DFT results

PBEsol against the same structure gives orthorhombic UBC (space group #62) (compare: structure) a ΔE (PBEsol) with respect to the trial's reported lower-lying structure of 21 meV atom⁻¹.

r2SCAN+rVV10 predicts that orthorhombic LiPO2F2 (space group #63) has an average volume per atom of 11.1 Å³ per atom.

r²SCAN predicts that ScWB3 (space group Cmcm) has a net spin moment of 0.00 μ_B/atom.

HSE06 gives monoclinic TaSiCl8 (space group #6) a theoretical energy gap of 2.30 eV.

r2SCAN+rVV10 predicts that tetragonal ReK2Cl6 (space group #128) has a net spin moment of 0.00 μ_B/atom.

r²SCAN predicts that rhombohedral Ti3Ca5F16 (space group #166) has a calculated density of 3.56 g/cm³, a decomposition energy (negative if stable) of 29 meV atom⁻¹ and a cohesive energy per atom of 5.45 eV/atom.

HSE06 gives orthorhombic TaO2F (space group #62) a theoretical direct band gap of 4.63 eV. As measured, TaO2F (Pm-3m) has an optical gap of 4.1 eV (powder, diffuse reflectance).

r2SCAN+U predicts that RbVF4 (space group Cmcm) has an average volume per atom of 16.4 Å³ per atom.

PBE predicts that trigonal CrFeCsO4 (space group #159) has a calculated density of 3.84 g/cm³, a decomposition energy (negative if stable) of 26 meV atom⁻¹, a cohesive energy per atom of 4.93 eV/atom and a DOS at the Fermi level of 0.27 per eV per atom.

r2SCAN+rVV10 gives Ni4SiSe2 (space group P21/m) (remark: the magnetic order is undecided) a maximum local magnetic moment of 0.68 Bohr magnetons, a saturation magnetization of 0.01 T and a magnitude of the spin polarisation P at the Fermi energy of 6 %.

r2SCAN+rVV10 gives tetragonal Ir2NaAs2 (space group #139) a calculated density of 9.54 g/cm³, a decomposition energy (negative if stable) of 35 meV atom⁻¹, a cohesive energy per atom of 4.88 eV/atom and a DOS at the Fermi level of 0.26 per eV per atom.

DD-r2SCANH with spin-orbit coupling predicts that NaLi2NbO4 (space group Pmn21) has a theoretical energy gap of 8.43 eV.

PBEsol predicts that triclinic AgTlF6 (space group #2) has an average volume per atom of 16.0 Å³ per atom.

HSE06+D3 gives rhombohedral BiSeI (space group #160) a formation energy of -0.44 eV/atom. In the lab, BiSeI (Pnma) shows a formation enthalpy of -27.2 kcal/mol (vapour pressure measurement).

PBE predicts that MoB2O6 (space group I41) has a net spin moment of 0.00 μ_B/atom.

r2SCAN+U predicts that Pb2MnF6 (space group C2/m) has a net spin moment of 0.00 μ_B/atom.

r²SCAN predicts that Pb2VTcO6 (space group P4/mbm) has a calculated density of 8.98 g/cm³, a decomposition energy (negative if stable) of 69 meV atom⁻¹ and a cohesive energy per atom of 5.15 eV/atom.

PBE predicts that RbGd2MnO5 (space group P4/mbm) has an average volume per atom of 14.2 Å³ per atom.

r²SCAN predicts that LiCuPt6O8 (space group Pm-3) has a calculated density of 12.41 g/cm³, a cohesive energy per atom of 4.56 eV/atom and a DOS at the Fermi level of 0.19 per eV per atom.

r²SCAN predicts that monoclinic Ti4Li3O9 (space group #8) has a formation energy of -3.03 eV/atom.

r2SCAN+rVV10 gives CoVOF6 (space group P1) a formation energy of -2.55 eV/atom.

RPBE against the same mixture predicts that tetragonal MnCuF4 (space group #140) (compare: mixture) has an energy above the competing-phase mixture (RPBE) of 43 meV atom⁻¹.

PBE predicts that tetragonal Ru5VHoGe2 (space group #123) has a formation energy of -0.33 eV/atom.

r²SCAN predicts that tetragonal Fe3Ta (space group #115) has a maximum local magnetic moment of 3.15 Bohr magnetons, a saturation magnetization of 1.47 T, a magnitude of the spin polarisation P at the Fermi energy of 2 % and a magnetic energy difference ΔE = E_other − EFM (lowest-energy other order) of 52 meV per magnetic atom.

PBE predicts that orthorhombic MnUC2 (space group #62) has a maximum local magnetic moment of 1.01 Bohr magnetons, a saturation magnetization of 0.28 T, a magnitude of the spin polarisation P at the Fermi energy of 21 % and a magnetic energy difference ΔE = E_other − EFM (lowest-energy other order) of 5 meV per magnetic atom.

r²SCAN predicts that monoclinic MnLiO2 (space group #5) has a formation energy of -2.16 eV/atom. Measurements on MnLiO2 (Pmmn) find a formation enthalpy of -839.4 kJ/mol (powder, 300 K).

r2SCAN+U predicts that orthorhombic V3Sc2F15 (space group #25) has a net spin moment of 0.00 μ_B/atom.

r²SCAN predicts that LiYTeSe (space group R3m) has a formation energy of -1.73 eV/atom.

PBE predicts that tetragonal W3Ta (space group #123) has an average volume per atom of 16.6 Å³ per atom.

r²SCAN predicts that ZnC2O4 (space group C2/m) has a net spin moment of 0.00 μ_B/atom.

a test of r2SCAN's magnetic order (no splitting calculated) predicts that monoclinic Mn3Ba3O7 (space group #15) has a HSE06-calculated average altermagnetic (AM) splitting of opposite-spin bands of 0.000 eV.

r²SCAN gives RbZn4As3 (space group P4/mmm) a net spin moment of 0.00 μ_B/atom.